Simulation summary

## Hg2SO4 (P2/c), neutral Hg vacancy, 28-atom cell, from the pure elements
r²SCAN+D4 results
remark: doubtful: it includes the strain energy of another functional's geometry
formation energy: 2.37 eV

## trigonal CGe4Si3 (#156), Ga atom occupying a Ge lattice site (site 3 of 4), 1 of 16 replaced
AM05 results
density of electronic states g(E) within roughly 0.4 eV on either side of the Fermi level: 0.125 states/eV per atom

## InTe, Br substituting for Te in a sheet, 1 in 18
PET-OMat-S+D3(BJ) (machine-learned potential) results
ΔE_sub: -0.69 eV

## rhombohedral In2N5Sc2Y (#160), neutral missing N atom (next to 3 In and 3 Sc), relative to the pure elements, supercell of 30 atoms
PET-MAD-S 1.6 (machine-learned potential) results
formation energy: 2.42 eV

## 3R-CNb2S2
PBE+D3(BJ) results
lattice parameter a: 3.251 Å
cell parameter along the c axis: 24.98 Å
measured: a = 3.274, c = 25.465 Å (diffraction)

## rhombohedral ordered Hf0.6Zr0.4N (#166)
revPBE results
density of electronic states g(E) within roughly 0.4 eV on either side of the Fermi level: 0.306 states/eV per atom

## hexagonal boron arsenide (#194), atomically thin sheet, 1-layer-thick film
LDA results
cleavage energy: 0.17 J/m²

## trigonal Al2N3Sc (#156), neutral missing N atom (next to 1 Al and 3 Sc), relative to the pure elements, supercell of 24 atoms
PBE results
remark: doubtful: it includes the strain energy of another functional's geometry
formation energy: 4.15 eV